Calculated properties

Compound; Symmetry; System; experimental value; Theory; Remark; Result
Ir2 Zn1 Zr1; P4/mmm; +1.5% (110) biaxial strain; -; HSE06; without LO-TO splitting; highest optical phonon frequency at Γ 219 cm^-1
Al2 Mg1 Si2; P-3m1; -; -; r2SCAN-L; -; average DOS within approximately ±0.2 eV of the Fermi level 0.117 states/eV per atom
wurtzite zinc telluride; -; +2.25% shear, axes [0001] and [1-100]; ZnTe (P63mc): band gap = 2.3 eV (nanostructure, micro-photoluminescence of single nanowires at room temperature); GW (G₀W₀@r2SCAN); -; calculated band gap 2.50 eV
Au3 Nb1 S3 Te1; R3m; -; -; r²SCAN; -; average volume per atom 26.8 A^3/atom
Bi1 In4 Sb3; P-43m; +1.6% [001] uniaxial strain; -; vdW-DF2; -; "strain-induced change in total energy 0.667 meV atom⁻¹; stress along the uniaxial loading direction (positive for tension) 0.375 GPa"
Br2 Cl4 Cs2 Pb1; I4/mmm; -; -; PET-MAD-S 1.6 (machine-learned potential); -; ΔE_f -1.57 eV per atom
Al5P3As2; Imm2; -; -; r²SCAN; -; average volume per atom 21.4 A^3/atom
W2SeSTe2; P1; -; -; r2SCAN+D3(BJ); -; avg. distance from S to its 3 NNs 2.407 angstrom
Mo4W5; P-3m1; on the lattice of Ta4W5; -; PET-OMat-S (machine-learned potential); without LO-TO splitting; highest optical phonon frequency at Γ 216 cm^-1
KNbCl6 (potassium hexachloroniobate(V)); R-3; at p = 8 GPa; -; r²SCAN; -; "unit-cell edge length a 8.624 angstrom; c-axis length 7.931 angstrom; ρ 3.362 g cm⁻³; ⟨d_NN⟩ 2.441 angstrom; avg. NN distance at the K site (12 neighbors) 3.225 angstrom"
ordered Ta0.5Nb0.5W4Mo; Cm; -; -; HSE12s+SOC; -; average volume per atom 16.0 A^3/atom
Ba1 F1 K1 S1; P4/nmm; -; -; PET-MAD-S 1.6 (machine-learned potential); -; lowest Γ-point phonon frequency excluding acoustic modes (imaginary reported as negative) 47.23 cm^-1
ordered Sn0.4Si0.2Ge0.4; Imm2; -; -; r²SCAN; -; ΔE_f 0.09 eV per atom
Ba1 Cd3 Te4; P4/mmm; -; -; GGA-PBEsol; -; average DOS within approximately ±0.2 eV of the Fermi level 0.437 states/eV per atom
BaSr2FeO5; Immm; -; -; GGA-PBEsol; doubtful; bulk elastic modulus 112 GPa
rock-salt InN; Fm-3m; -; InN (wurtzite, P63mc): band gap = 0.7 eV (298 K, approximate); HSE06; -; calculated band gap 0.94 eV
Ca1 Mo2 O4; I41/amd; +3.6% [100] uniaxial strain; -; LDA; -; net magnetization 0.00 μB/atom
Au1 Ge1 Sr2; Amm2; at the lattice parameters of Sr2IrGe; -; HSE06; -; calculated band gap 0.00 eV
Ag3 F1 O4 S1; P-43m; at p = 16 GPa; -; HSE06; -; calculated direct gap E_g,dir 3.869 eV
Au1 Hf1 Pd1 Pt1; F222; -; -; AM05; -; average DOS within approximately ±0.4 eV of the Fermi level 0.298 states/eV per atom
ordered Ba2Sb0.25As0.75; Amm2; -; -; r2SCAN+SOC; -; ΔE_f -1.06 eV per atom
Ba1 Bi2 Na4; R-3m; -; -; r²SCAN; doubtful; "average ε_∞ 9.755; directionally averaged long-wavelength refractive index 3.123"
antiperovskite tetramanganese nitride; Pm-3m; -; -; r²SCAN; without LO-TO splitting; highest optical phonon frequency at Γ 568 cm^-1
Mg2ZnAsClI2; Pm; -; -; LDA; -; calculated band gap 1.59 eV